When hcp Al (P63/mmc) (started as hcp) is calculated with revPBE+D3(BJ), the electronic density of states near the Fermi level (within about 0.2 eV) is 0.399 states/eV per atom, the Hill-averaged shear modulus G_H is 32.87 GPa, the Hill Young's modulus E_H is 88.01 GPa and the total energy with respect to the face-centered cubic phase is 39.06 meV/atom. As measured, Al (Fm-3m) has a Young's modulus of 71 GPa (in tension). As measured, Al (fcc, Fm-3m) has a shear modulus of 26 GPa. When D022 Al3Ta is calculated with DFT (LDA), the electronic density of states near the Fermi level (within about 0.2 eV) is 0.145 states/eV per atom. We ran DFT-PBEsol on BiSnLi (F-43m) and found that its electronic density of states near the Fermi level (within about 0.2 eV) is 0.359 states/eV per atom and its mean carrier speed at the Fermi energy is 6.055 10⁵ m/s. When tetragonal NbSrO3 is calculated with DFT-PBE, the electronic density of states near the Fermi level (within about 0.2 eV) is 0.256 states/eV per atom. We ran DFT (LDA) on Ti2CS MAX phase (at 2 GPa) and found that its electronic density of states near the Fermi level (within about 0.2 eV) is 0.241 states/eV per atom. We ran DFT (r2SCAN) on SnCuAg (I4/mmm) (+1% uniaxial strain along [110]) and found that its electronic density of states near the Fermi level (within about 0.2 eV) is 0.309 states/eV per atom, its strain energy is 0.531 meV/atom and its uniaxial stress (tension positive) is 0.710 GPa. When rock-salt AgF (Fm-3m) is calculated with DFT-PBEsol (remark: doubtful), the electronic density of states near the Fermi level (within about 0.2 eV) is 0.224 states/eV per atom. When Ru2AlKO6 (Imm2) (+1% biaxial strain in the (001) plane) is calculated with DFT-PBEsol (remark: doubtful: the average over energy may be far from the value at the Fermi level itself, and can even change the other way), the electronic density of states near the Fermi level (within about 0.2 eV) is 0.657 states/eV per atom. We ran DFT-PBEsol on WMoGe2Si2 (Cm) (-1.2% biaxial strain in the (010) plane) and found that its electronic density of states near the Fermi level (within about 0.2 eV) is 0.128 states/eV per atom, its strain energy is 6.066 meV/atom and its average of the two in-plane principal stresses (tension taken as positive) is -5.796 GPa. We ran revTPSS on VO2(R) (+2.4% biaxial strain in the (001) plane, other dimensions held) and found that its electronic density of states near the Fermi level (within about 0.2 eV) is 0.527 states/eV per atom, its spin polarisation of the electronic states near the Fermi level is 99.84 % and its largest local spin magnetic moment μ_spin is 1.085 μB. When RuTiBa2O6 (I4/mmm) (on the lattice of Sr2TiRuO6) is calculated with DFT (r2SCAN) (remark: doubtful: the cells may be in different spin or electronic states, so their differences needn't come from the stated change), the electronic density of states near the Fermi level (within about 0.2 eV) is 0.631 states/eV per atom. We ran PBE+D3(BJ) on TaMoS4 (Cm) (-1.5% biaxial strain in the (100) plane) and found that its electronic density of states near the Fermi level (within about 0.2 eV) is 0.465 states/eV per atom, its strain energy is 7.099 meV/atom and its average of the two in-plane principal stresses (tension taken as positive) is -4.168 GPa. We ran DFT-PBEsol on PrBi2O4Br (P4/mmm) (on the lattice of PrBi2O4I) and found that its electronic density of states near the Fermi level (within about 0.2 eV) is 1.047 states/eV per atom, its spin polarisation of the electronic states near the Fermi level is 97.25 % and its largest local spin magnetic moment μ_spin is 1.782 μB. When Fe2P-type FeMnP is calculated with DFT (LDA), the electronic density of states near the Fermi level (within about 0.2 eV) is 0.585 states/eV per atom, the spin polarisation of the electronic states near the Fermi level is -61.81 % and the largest local spin magnetic moment μ_spin is 2.944 μB. Measurements on FeMnP (Pnma) find an ordered moment of 2.6 μB (for Mn). When Co4GeSi (R-3m) is calculated with DFT-PBEsol, the electronic density of states near the Fermi level (within about 0.2 eV) is 1.400 states/eV per atom, the spin polarisation of the electronic states near the Fermi level is -44.19 % and the largest local spin magnetic moment μ_spin is 0.458 μB. We ran PW91 on Heusler FeCo2Ge (Fm-3m) (remark: doubtful) and found that its electronic density of states near the Fermi level (within about 0.2 eV) is 0.727 states/eV per atom and its spin polarisation of the electronic states near the Fermi level is -47.09 %. We ran DFT (r2SCAN) on ReTiGe (P-62m) (+2% uniaxial strain along [11-20]) (remark: doubtful: the k-mesh, or the interpolation on it, may be too coarse) and found that its electronic density of states near the Fermi level (within about 0.2 eV) is 0.212 states/eV per atom. When In4N3As (Pmm2) (at 20 GPa) is calculated with DFT-PBEsol, the electronic density of states near the Fermi level (within about 0.2 eV) is 0.099 states/eV per atom. We ran DFT-PBE on CSi5 (P3m1) and found that its electronic density of states near the Fermi level (within about 0.2 eV) is 0.100 states/eV per atom, its Hill-averaged shear modulus G_H is 62.18 GPa, its Hill Young's modulus E_H is 154.0 GPa, its elastic constant C11 is 162.6 GPa, its elastic constant C12 is 50.69 GPa and its elastic constant C13 is 54.48 GPa. When SrSc2NbO6 (R32) is calculated with DFT-PBE, the electronic density of states near the Fermi level (within about 0.2 eV) is 0.477 states/eV per atom. When Ti2SiGe (Pmmm) (-1.5% biaxial strain in the (001) plane) is calculated with TPSS, the electronic density of states near the Fermi level (within about 0.2 eV) is 0.576 states/eV per atom. When InCuO2 (P3m1) (on the lattice of CuGaO2) is calculated with r2SCAN+D3(BJ)-ATM, the electronic density of states near the Fermi level (within about 0.2 eV) is 0.418 states/eV per atom and the mean carrier speed at the Fermi energy is 2.107 10⁵ m/s. When B2 AlPt (+1.5% biaxial strain in the (001) plane, other dimensions held) is calculated with DFT (LDA), the electronic density of states near the Fermi level (within about 0.2 eV) is 0.338 states/eV per atom, the strain energy is 8.177 meV/atom and the average of the two in-plane principal stresses (tension taken as positive) is 6.070 GPa. We ran DFT (r2SCAN) on NbVN2 (Pmm2) (+1.5% biaxial strain in the (001) plane) and found that its electronic density of states near the Fermi level (within about 0.2 eV) is 0.099 states/eV per atom, its strain energy is 9.875 meV/atom and its average of the two in-plane principal stresses (tension taken as positive) is 10.66 GPa. We ran DFT-PBE on FeEu3O (Pm-3m) (-1% biaxial strain in the (110) plane) (remark: doubtful) and found that its electronic density of states near the Fermi level (within about 0.2 eV) is 2.235 states/eV per atom and its spin polarisation of the electronic states near the Fermi level is 38.84 %. When Pt (Fm-3m) is calculated with DFT-PBEsol, the electronic density of states near the Fermi level (within about 0.2 eV) is 1.798 states/eV per atom, the mean carrier speed at the Fermi energy is 4.332 10⁵ m/s, the Hill-averaged shear modulus G_H is 67.75 GPa, the Hill Young's modulus E_H is 188.6 GPa, the elastic constant C11 is 360.8 GPa and the elastic constant C12 is 254.9 GPa. When it is measured, the shear modulus is 64 GPa (approximate, depends on sample preparation), the Young's modulus is 170 GPa (fcc, 293 K), the C11 is 346.7 GPa (single crystal, 300 K) and the C12 is 254 GPa (fcc). We ran DFT-PBEsol on Cd2Cu2N (P4/mmm) and found that its electronic density of states near the Fermi level (within about 0.2 eV) is 0.368 states/eV per atom. When face-centered cubic Ni is calculated with DFT (r2SCAN), the electronic density of states near the Fermi level (within about 0.2 eV) is 1.231 states/eV per atom, the mean carrier speed at the Fermi energy is 3.564 10⁵ m/s, the spin polarisation of the electronic states near the Fermi level is -76.90 % and the largest local spin magnetic moment μ_spin is 0.812 μB. In experiments on it, the ordered moment is 0.6 μB (for Ni, reduced to saturation at 0 K). We ran RPBE on Sc3Hf (P-6m2) and found that its electronic density of states near the Fermi level (within about 0.2 eV) is 1.874 states/eV per atom and its mean carrier speed at the Fermi energy is 1.958 10⁵ m/s. We ran DFT-PBE on cubic perovskite RuBaO3 (at 8 GPa) and found that its electronic density of states near the Fermi level (within about 0.2 eV) is 0.639 states/eV per atom, its spin polarisation of the electronic states near the Fermi level is 0.56 % and its largest local spin magnetic moment μ_spin is 0.697 μB. We ran WC on rock-salt InAs (+1.6% uniaxial strain along [110]) and found that its electronic density of states near the Fermi level (within about 0.2 eV) is 0.564 states/eV per atom and its mean carrier speed at the Fermi energy is 8.390 10⁵ m/s. When BiFeLaKO6 (F-43m) is calculated with DFT-PBEsol (remark: doubtful), the electronic density of states near the Fermi level (within about 0.2 eV) is 0.286 states/eV per atom and the spin polarisation of the electronic states near the Fermi level is -82.49 %.